DFT results

CoPtAl₂ (space group Pmc2₁), using the CoNiAl₂ cell parameters | DFT (PBE) | calculated E_gap: 0.0 eV
HfZrN (space group Cmmm) | DFT (PBEsol) | calculated E_gap: 0.0 eV
LuAl₃C₃ (space group P6₃/mmc) | DFT (PBEsol) | calculated E_gap: 0.0 eV
BaCaF₄ (space group P4/mmm), biaxially strained by +1% in the (001) plane | TPSS | calculated E_gap: 6.9 eV
β-Si₃N₄ | DFT (r2SCAN) | calculated E_gap: 5.0 eV [experimental value: Si3N4 (amorphous): band gap 5.0 eV (approximate value)]
NaInCl₄ (space group P3m1) | HSEsol | calculated E_gap: 1.2 eV
LiAsF6 (space group R-3), -3% uniaxial strain along [11-20] | GW (G0W0@PBE) | calculated E_gap: 10.0 eV
HfSSe (space group P3m1), biaxially strained by +3% in the (0001) plane | DFT-LDA | calculated E_gap: 0.7 eV
Al₂CS (space group P3m1), -2.4% biaxial strain in (112̄0), no Poisson relaxation | hybrid DFT (HSE06) | calculated E_gap: 2.4 eV
NaBeSb (space group P6₃/mmc) | HSE06@PBE | calculated E_gap: 1.5 eV
HfZrO₄ (space group Pmmn) | HSE06@PBE | calculated E_gap: 6.2 eV
Ga₅AlP₆ (space group Cm), uniaxial [010] strain of -3%, laterally clamped | HSE06@PBE | calculated E_gap: 2.1 eV
zinc-blende GaP (space group F4̄3m) | PBE+D3 | calculated E_gap: 1.6 eV [experimental value: band gap 2.26 eV (300 K)]
ZnAl₂SiN₄ (space group Pm) | HSE06@PBE | calculated E_gap: 4.0 eV
Sb₈Se₆Te₅S, atomically thin sheet | HSE06@PBE | calculated E_gap: 0.9 eV
PdNi₃Sn₂Si₂ (space group Pm) | WC | calculated E_gap: 0.0 eV
orthorhombic tridymite (SiO₂) (space group C222₁), biaxially strained by -1% in the (001) plane | PBE+D3(BJ) | calculated E_gap: 5.9 eV [experimental value: unstrained SiO2 (amorphous, fused silica): band gap 9.0 eV (298 K)]
WPtTe₄ (space group P6̄m2), P = 4 GPa | DFT (PBE) | calculated E_gap: 0.0 eV
TiSiO₄ (space group P3̄m1), using the GeSiO₄ cell parameters | DFT (PBEsol) | calculated E_gap: 3.8 eV
TaWS₄, atomically thin sheet, uniaxial strain of +4.5% parallel to the shortest primitive vector, no Poisson relaxation | DFT (PBE) | calculated E_gap: 0.0 eV
alpha-MnSO₄, AFM stacking of FM (001) layers | HSEsol | calculated E_gap: 5.9 eV
Si₇C (space group Amm2), biaxially strained by -2.4% in the (001) plane | DFT (PBEsol) | calculated E_gap: 0.0 eV
MnTaPSb (space group P3m1), P = 2 GPa | DFT-LDA | calculated E_gap: 0.0 eV
RhCo (space group P6̄m2), biaxially strained by +2% in the (0001) plane | rev-vdW-DF2 | calculated E_gap: 0.0 eV